Computed values

Formula; Symmetry; Case; Functional; Remark; Result; experimental value
SrTiO3; R3m; -; PBEsol; doubtful: the cell is unstable against strain in DFT; K_0 164 GPa; SrTiO3 (perovskite, cubic, Pm-3m): bulk modulus = 174.1 GPa (298 K, adiabatic, from single-crystal elastic constants, ultrasonic pulse)
lanthanum yttrium oxide; P3m1; +3% biaxial strain in the (0001) plane; TPSS; -; calculated band gap 4.06 eV; -
Li2Pt; P6/mmm; -; PBEsol; -; average volume per atom 13.1 A^3/atom; volume = 13.46 Å³/atom (diffraction)
ordered MnZr0.5Ti0.5O3; R3; -; rigid-ion Morse (force field); -; "polycrystalline shear modulus in the Voigt-Reuss-Hill approximation 66.46 GPa; E_VRH 172.0 GPa; C11 280.0 GPa; C12 116.3 GPa; C13 75.74 GPa; C33 192.1 GPa"; -
Fe5Ni3; Cmmm; +2.4% biaxial strain in the (100) plane, other dimensions held; SevenNet-l3i5 (machine-learned potential); -; "strain-induced change in total energy 17.11 meV atom⁻¹; mean in-plane stress (negative in compression) 9.819 GPa"; -
B20-type manganese monogermanide; -; -; PBEsol; -; average volume per atom 12.8 A^3/atom; -
Hf2AuCuSi4; P-4m2; -; PET-MAD-S 1.6 (machine-learned potential); -; C44 90.83 GPa; -
PtNiSi2; Pmn21; Pm order with 100% unlike pairs; PET-OMat-S (machine-learned potential); -; average volume per atom 13.8 A^3/atom; -
Ta3Mo; P4/mmm; -2.25% biaxial strain in the (001) plane; EAM (force field); without LO-TO splitting; maximum zone-center phonon frequency (no LO-TO splitting) 206 cm⁻¹; -
Y4MnO7; C2/m; -; PBE+U; -; net magnetization 0.00 Bohr magnetons per atom; -
ordered Ga0.5Al0.5N; P3m1; +2% biaxial strain in the (0001) plane; PBEsol; -; average volume per atom 11.2 A^3/atom; -
platinum(IV) sulfide; P63mc; -; LDA; -; "C33 48.11 GPa; C44 19.94 GPa"; -
Pd3Li; Pm-3m; on the lattice of Pd3Sn; PBE; without LO-TO splitting; maximum zone-center phonon frequency (no LO-TO splitting) 275 cm⁻¹; -
copper; Fd-3m; -; PBE; -; average volume per atom 12.7 A^3/atom; Cu (Fm-3m): volume = 11.50 Å³/atom (diffraction)
Ag2PdPbO4; I-4m2; -; LDA; doubtful: it includes the strain energy of another functional's geometry; formation energy per atom -0.53 eV per atom; -
ordered InP0.5As0.5; P-4m2; +1.5% biaxial strain in the (001) plane; PBEsol; -; average volume per atom 27.0 A^3/atom; -
NiAs-type barium monoxide; -; +1% biaxial strain in the (0001) plane; PBE; without LO-TO splitting; maximum zone-center phonon frequency (no LO-TO splitting) 405 cm⁻¹; unstrained BaO (Fm-3m): highest zone-centre phonon = 146 cm⁻¹ (infrared TO mode)
BiInSe2Te; -; atomically thin sheet; HSE06@PBE; -; calculated band gap 1.34 eV; -
ferroelectric orthorhombic hafnium dioxide; -; +1% biaxial strain in the (001) plane; PBE; -; calculated band gap 4.36 eV; unstrained HfO2 (phase not stated): band gap = 5.5 eV (bulk)
SbAs; R3m; -; MACE-MPA-0 (machine-learned potential); doubtful: it relaxed to a cell whose proportions differ from the given one's by over 8%; average volume per atom 27.3 A^3/atom; SbAs (R-3m): volume = 25.35 Å³/atom (diffraction)
In2NSb; P-4m2; -; r2SCAN; -; average volume per atom 24.0 A^3/atom; -
ScGe2SbTe5; P3m1; -; rVV10; -; harmonic mean of the directional hole effective masses 0.160 m_e; -
diamond cubic silicon; -; -; MACE-MPA-0 (machine-learned potential); -; "polycrystalline shear modulus in the Voigt-Reuss-Hill approximation 49.18 GPa; E_VRH 124.0 GPa; C11 127.3 GPa; C12 65.85 GPa; C44 67.39 GPa; ν_VRH 0.261"; shear modulus = 66.6 GPa (isotropic aggregate from single-crystal elastic data), Young's modulus = 170 GPa, C11 = 165.7 GPa (diamond cubic, single crystal, 300 K, picosecond acoustics phonon imaging), C12 = 64 GPa (cubic, single crystal, 298 K), C44 = 80 GPa (single crystal, 300 K), Poisson's ratio = 0.28 (298 K)
ordered MgTe0.25Se0.25S0.5; Cm; -; MS2; -; average volume per atom 26.0 A^3/atom; -